Computed values

Ba2Pb4HfO8 (I4/mmm) (at 6 GPa) was studied in HSE06 hybrid DFT, where its calculated smallest direct gap equals 1.724 eV.

Within DFT (PBEsol), cubic Ag3BiO4 (P-43m) is found to have a volume of 17 Å³/atom.

Ti3SiB (Cmcm) (on the lattice of Ti3SiC) was studied in DFT-LDA, where its density of states within about 0.2 eV of the Fermi level equals 0.679 states/eV per atom.

Within HSE06 hybrid DFT, rhombohedral KNaSr2Cl6 (R3) (biaxial ε∥ = -0.8%, (10-10) plane) is found to have a lattice constant c of 19.59 Å, a density of 2.380 g/cm³, a mean distance to the nearest neighbour of 2.885 Å, a shortest distance from Cl to its first shell of neighbours of 2.857 Å, a longest distance from Cl to its first shell of neighbours of 3.245 Å and a strain normal to the (10-10) plane of 0.838 %.

orthorhombic LiMnSbO (Pmma) (same cell size and shape as LiMnAsO) was studied in DFT (PBEsol), where its magnetic moment equals 0.0 μB/atom.

orthorhombic-II hafnium(IV) oxide (under biaxial strain of +3% in the (001) plane, other dimensions fixed) was studied in DFT (PBEsol), where its hole mass (harmonic mean over directions) equals 1.173 m_e, its energy relative to the unstrained cell equals 29.20 meV/atom and its mean in-plane stress, positive in tension equals 15.38 GPa.

Within DD-r2SCANH, orthorhombic NaB6C (Amm2) (under biaxial strain of +3% in the (001) plane, other dimensions fixed) (remark: doubtful: the k-points may have missed a band edge, or a crossing of bands) is found to have a calculated band gap of 2.5 eV.

V3Rh3Co2 (Immm) (at 12 GPa) was studied in N12, where its calculated band gap equals 0.0 eV.

monoclinic W5Te8 (C2/m) (ε = +1.5% along [001], all other strain components zero) was studied in optB88-vdW, where its density of states within about 0.4 eV of the Fermi level equals 0.602 states/eV per atom.

trigonal In4Ga2Te3Se3 (P3m1) (P = 4 GPa) was studied in HSE06+D3, where its calculated smallest direct gap equals 1.071 eV.

tetragonal K3OsS4 (I4/mmm) was studied in DFT (PBEsol), where its volume equals 25 Å³/atom.

Within rev-vdW-DF2, rhombohedral Ni3Se4 (trinickel tetraselenide) (R-3m) (same cell size and shape as Pt3Se4) is found to have a density of states within about 0.2 eV of the Fermi level of 0.573 states/eV per atom.

rhombohedral Mn2MoN (R3m) was studied in r2SCAN meta-GGA, where its magnetic moment equals 1.1 μB/atom.

Within r2SCAN meta-GGA, tetragonal Sr2HfNiO6 (P4/mmm) (33% unlike-species pairs, P4/mmm ordering) (remark: doubtful) is found to have an energy relative to the Fm-3m order of 57.38 meV/atom.

ZrSn2Se6 (P-31m) was studied in PBEsol+SOC, where its calculated band gap equals 0.0 eV.

Within MACE-MPA-0 (machine-learned potential), cubic Sc4Ir3RhPt4Zn4 (P-43m) is found to have a volume of 16 Å³/atom.

Within HSE06 hybrid DFT, cubic MnNbZn4 (F-43m) is found to have a density of states within about 0.2 eV of the Fermi level of 0.256 states/eV per atom, a spin polarisation near the Fermi level of 43.36 % and a largest spin moment on one atom of 3.986 μB.

Within HISS, monoclinic Hf2Nb3Te4 (Cm) (+1.2% shear, axes [001] and [010]) is found to have a calculated band gap of 0.0 eV.

hexagonal UCoGa (P-62m) was studied in DFT (PBEsol), where its density equals 12.91 g/cm³, its mean distance to the nearest neighbour equals 2.580 Å, its lattice constant a equals 6.427 Å, its lattice constant c equals 3.955 Å and its mean distance from the Co site to its 9 nearest neighbours equals 2.640 Å. Experiment gives it a density of 11.96 g/cm³ (300 K) and a = 6.693 Å (295 K).

BaMn2Si2 (I4/mmm) was studied in vdW-DF2, where its magnetic moment equals 0.0 μB/atom.

hexagonal ordered Ga0.5Al0.5Se (P-6m2) (biaxial ε∥ = -3%, (0001) plane) was studied in rMGGAC, where its calculated smallest direct gap equals 3.177 eV.

Within HSE06 hybrid DFT, rhombohedral Ga7As6Sb (R3m) (same cell size and shape as Ga7P6Sb) is found to have a calculated band gap of 1.0 eV.

Within r2SCAN+D3(BJ), orthorhombic InGaS3 (Cmc21) is found to have a hole mass (harmonic mean over directions) of 0.804 m_e.

Within HSEsol, tetragonal Mn2Ta2CSi2 (I4/mmm) (remark: doubtful) is found to have a lowest optical phonon at the zone centre (negative if imaginary) of 106.3 cm⁻¹.